Computed values

At the PET-OMat-S (machine-learned potential) level, orthorhombic NiSi in Pmmn (-1.2% uniaxial strain along [010]) shows a lowest Γ-point phonon frequency excluding acoustic modes (imaginary reported as negative) of 180.8 cm⁻¹. According to PBE+U, tetragonal Sn2Zn2Eu in P4/nmm has an average volume per atom of 24.9 Å³/atom. According to PBEsol, orthorhombic HMnSe2 in Cmcm has a magnetization M of 0.79 μ_B/atom. At the PBE+D3(BJ) level, Ga4AlSbAs4 in I-4m2 (remark: doubtful: it includes the strain energy of another functional's geometry) shows a formation energy of -0.27 eV per atom. At the PBE level, tetragonal Zn3MgO4 in I-42m (-1.5% biaxial strain in the (100) plane) shows an average volume per atom of 12.2 Å³/atom. At the PBE level, a 2D form of BiSbSeTe2 (remark: doubtful) shows an orientationally averaged effective hole mass (harmonic average) of 0.657 m₀. According to PET-OMAD-S (machine-learned potential), a sheet of MoSe2 has a formation energy of -0.57 eV per atom. According to PBE, monoclinic W3V2 in C2/m has a DOS near E_F (about ±0.2 eV) of 0.642 states/eV per atom. At the PET-MAD-S 1.6 (machine-learned potential) level, tetragonal Zn2MgO3 in I-4m2 shows an average volume per atom of 11.8 Å³/atom. At the PET-OMAD-S (machine-learned potential) level, monoclinic Hf6CN5 in C2/m shows a formation energy of -1.82 eV per atom. According to vdW-DF-C09, 2H-WSe2 in P63/mmc has an orientationally averaged effective hole mass (harmonic average) of 0.843 m₀. When WSe2 (single layer, P63/mmc) is measured, the hole mass is 0.54 m_e (monolayer, film, ARPES). At the PBE level, tetragonal Ag2K2SeTe in P4mm (remark: doubtful: it includes the strain energy of another functional's geometry) shows a formation energy of -0.62 eV per atom. According to PBE, Li2SrTa2Se7 in I4/mmm has an average volume per atom of 23.8 Å³/atom. According to SevenNet-0 (machine-learned potential), trigonal ZnHgTe2 in P3m1 has a lowest Γ-point phonon frequency excluding acoustic modes (imaginary reported as negative) of 29.83 cm⁻¹. According to LDA, Co2Ni2Cu in R3m (-0.75% biaxial strain in the (0001) plane) (remark: doubtful) has a mean in-plane normal stress in the tension-positive convention of -4.123 GPa. According to optB86b-vdW, trigonal WNbSe2Te2 in P3m1 has a calculated energy gap of 0.00 eV. According to GFN1-xTB (tight binding), Mo4S7Se in P3m1 (at 2 GPa) (remark: doubtful: it relaxed to a cell whose proportions differ from the given one's by over 8%) has an average volume per atom of 17.6 Å³/atom. According to AM05, orthorhombic Ni2MnZr in Amm2 (remark: doubtful: it includes the strain energy of another functional's geometry) has a formation energy of -0.11 eV per atom. At the PBEsol level, Cd3ZnS3Se in Pm (+2.25% uniaxial strain along [010], other dimensions held) shows an orientationally averaged effective hole mass (harmonic average) of 0.319 m₀, an E_strain of 2.798 meV per atom and a uniaxial tensile stress (negative in compression) of 1.911 GPa. At the r2SCAN level, rhombohedral TiSiC2 in R3m (+2% biaxial strain in the (0001) plane, other dimensions held) shows a static k value of 18.2. According to PBE+D3(BJ), HfSSe in P2/m (+1.5% biaxial strain in the (100) plane) (remark: without LO-TO splitting) has a highest phonon wavenumber at q = 0 (without LO–TO splitting) of 305 cm⁻¹. According to PBE+D3(BJ), trigonal AlInN2 in P3m1 (P3m1 order with 12% unlike pairs) (remark: doubtful: it includes the strain energy of another functional's geometry) has a ΔE relative to the P3m1 ordered structure (25% unlike pairs) of -0.129 meV per atom. According to PBE+D3(BJ), orthorhombic CuAl in Pmmn (+3.6% biaxial strain in the (010) plane) (remark: doubtful) has an E_strain of 14.86 meV per atom. At the LDA level, orthorhombic MoW2GeSi5 in Fmm2 (+2.4% biaxial strain in the (001) plane, other dimensions held) (remark: doubtful) shows a DOS near E_F (about ±0.2 eV) of 0.098 states/eV per atom. At the PBE level, monoclinic HgCd4S2Te3 in Cm (+1% biaxial strain in the (100) plane) shows an average volume per atom of 32.3 Å³/atom. According to WC, cubic PdH in Fm-3m (-0.8% biaxial strain in the (001) plane) has a DOS near E_F (about ±0.2 eV) of 0.234 states/eV per atom, a Fermi-surface average of v_F of 7.724 10⁵ m/s, an E_strain of 0.480 meV per atom and a mean in-plane normal stress in the tension-positive convention of -1.168 GPa. At the r²SCAN+rVV10 level, tetragonal Ti3Sr2BaO9 in P4/mmm (remark: doubtful) shows an orientationally averaged effective hole mass (harmonic average) of 1.182 m₀. According to PBEsol, Sr2HfTiO6 in P4/mmm (at 12 GPa) has an average volume per atom of 12.1 Å³/atom. According to PBE, monoclinic In2GeSiO7 in Cm (+2.4% biaxial strain in the (001) plane) has a lattice constant a of 6.882 Å, a lattice parameter b of 9.076 Å, a lattice parameter c of 4.790 Å, a calculated density of 5.055 g/cc, a mean nearest-neighbour (NN) spacing of 1.781 Å and a minimum distance from Ge to its nearest neighbors of 1.751 Å. At the PET-OMat-S (machine-learned potential) level, ScTaPd2Ge2 in R3m shows a lowest Γ-point phonon frequency excluding acoustic modes (imaginary reported as negative) of 73.44 cm⁻¹. According to PBE+D3, MgZnO2 in R3m has an average volume per atom of 12.1 Å³/atom. According to GW (G0W0@PBE), tetragonal Al2GaYN4 in P-42m has a calculated direct gap E_g,dir of 3.707 eV.